Calculated properties

Compound & Space group & Method & Remark & Result & experimental value \\
\hline
VRbCl$_3$ & Pm-3m & r2SCAN+U & - & maximum on-site magnetic moment 2.52 μB; saturation magnetisation μ_0M_s 0.00 T; ferromagnetic stabilization energy relative to the lowest competing magnetic order -44 meV per magnetic atom & VRbCl3 (P63/mmc): ordered moment 2.31 μB (for V, extrapolated to 0 K, by neutron scattering) \\
Tm$_3$SiC & Cmcm & r2SCAN & 4f moments left out & maximum on-site magnetic moment 0.12 μB; saturation magnetisation μ_0M_s 0.13 T; absolute DOS spin polarization at E$_F$ 26 % & - \\